Calculated properties

K2ZnSn2Se6 (space group P4/ncc) by revPBE (remark: it relaxed far from the starting structure) => mean atomic volume 35.5 Å³/atom [measured: volume 29.55 Å³/atom (293 K, diffraction)]
MoBr3 (space group Pmmn) by MACE-MPA-0 (a learned potential that was trained on PBE), at its own relaxed structure and not DFT's (remark: in space group P6_3/mcm) => mean atomic volume 32.2 Å³/atom [measured: volume 28.70 Å³/atom (298 K, diffraction)]
Nowotny–Juza lithium zinc nitride by optB88-vdW => mean atomic volume 9.8 Å³/atom [measured: volume 9.67 Å³/atom (diffraction)]
cubic HfRh (space group Pm-3m) by rVV10 => mean atomic volume 17.8 Å³/atom [measured: volume 16.80 Å³/atom (diffraction)]
rhombohedral titanous fluoride by optB88-vdW => mean atomic volume 14.3 Å³/atom [measured: volume 14.53 Å³/atom (diffraction)]
rock-salt ytterbium monoarsenide by BEEF-vdW => mean atomic volume 25.4 Å³/atom [measured: volume 23.12 Å³/atom (diffraction)]
Li2SiO3 (space group Cmc21) by HSE06 => mean atomic volume 9.8 Å³/atom [measured: volume 9.84 Å³/atom (diffraction)]
C15 ScNi2 by r2SCAN+rVV10 => mean atomic volume 13.2 Å³/atom [measured: volume 13.72 Å³/atom (diffraction)]
tetragonal La10OSe14 (space group I41/acd) by revPBE+D3 => mean atomic volume 25.8 Å³/atom [measured: volume 26.70 Å³/atom (293 K, diffraction)]
C15 HfZn2 (space group Fd-3m) by PBE0 => mean atomic volume 16.5 Å³/atom [measured: volume 16.34 Å³/atom (diffraction)]
TaCl4 (space group C2/m) by r2SCAN-L => mean atomic volume 25.7 Å³/atom [measured: volume 24.57 Å³/atom (diffraction)]
alpha-calcium metal by AM05 => mean atomic volume 41.2 Å³/atom [measured: volume 43.63 Å³/atom (299 K, diffraction)]
monoclinic Ba2CuTeO6 (space group C2/m) by rev-vdW-DF2 => mean atomic volume 14.4 Å³/atom [measured: Ba2CuTeO6 (I4/m): volume 13.50 Å³/atom (diffraction)]
cubic Laves phase NbCr2 by revPBE => mean atomic volume 14.1 Å³/atom [measured: volume 14.13 Å³/atom (diffraction)]
O'3-NaNiO2 (space group C2/m) by r2SCAN => mean atomic volume 9.8 Å³/atom [measured: volume 9.98 Å³/atom (diffraction)]
rhombohedral NaInO2 (sodium indate) (space group R-3m) by r2SCAN => mean atomic volume 12.3 Å³/atom
monoclinic RbAuI3 (space group C2/m) by HSEsol => mean atomic volume 40.3 Å³/atom [measured: volume 40.85 Å³/atom (295 K, diffraction)]
hexagonal nickel sulphide by HSEsol => mean atomic volume 13.9 Å³/atom [measured: volume 13.71 Å³/atom (300 K, diffraction)]
monoclinic KBaB5O9 (space group P21/c) by PBEsol => mean atomic volume 12.4 Å³/atom [measured: volume 12.29 Å³/atom (296 K, diffraction)]
orthorhombic NdScO3 (neodymium scandium oxide) (space group Pnma) by HSE06+D3 => mean atomic volume 12.6 Å³/atom [measured: volume 12.91 Å³/atom (diffraction)]
monoclinic Cs2ZnGe3S8 (space group P21/c) by HSEsol (remark: it relaxed far from the starting structure) => mean atomic volume 28.0 Å³/atom [measured: volume 27.55 Å³/atom (293 K, diffraction)]
TmAu3 (space group Pmmn) by PET-OMat (a learned potential that was trained on PBE), at its own relaxed structure and not DFT's => mean atomic volume 19.6 Å³/atom [measured: volume 18.83 Å³/atom (diffraction)]
monoclinic NaH3Se2O6 (sodium trihydrogen selenite) (space group P21/c) by optB86b-vdW => mean atomic volume 11.7 Å³/atom
tetragonal SrO2 (strontium dioxide) (space group I4/mmm) by HSE06 => mean atomic volume 14.0 Å³/atom [measured: volume 13.76 Å³/atom (diffraction)]
trigonal FeBr2 (iron dibromide) (space group P-3m1) by optB88-vdW => mean atomic volume 24.6 Å³/atom [measured: volume 25.63 Å³/atom (293 K, diffraction)]
cubic lanthanum sesquioxide by HSE06+D3 => mean atomic volume 17.8 Å³/atom [measured: volume 18.62 Å³/atom (diffraction)]
cubic cadmium difluoride by revPBE+D3 => mean atomic volume 13.7 Å³/atom [measured: volume 13.03 Å³/atom (diffraction)]
A15 Nb3Al (space group Pm-3n) by rev-vdW-DF2 => mean atomic volume 17.3 Å³/atom
KAg2SbS4 (space group I-42m) by PBEsol => mean atomic volume 24.7 Å³/atom [measured: volume 25.01 Å³/atom (diffraction)]
kesterite CZGeS by PBEsol => mean atomic volume 18.2 Å³/atom
tetragonal Li2B4O7 (LB4) (space group I41cd) by PET-OMat (a learned potential that was trained on PBE), at its own relaxed structure and not DFT's => mean atomic volume 9.6 Å³/atom [measured: volume 8.85 Å³/atom (diffraction)]
Ba2BiInS5 (space group Cmc21) by vdW-DF2 => mean atomic volume 30.0 Å³/atom [measured: volume 27.36 Å³/atom (293 K, diffraction)]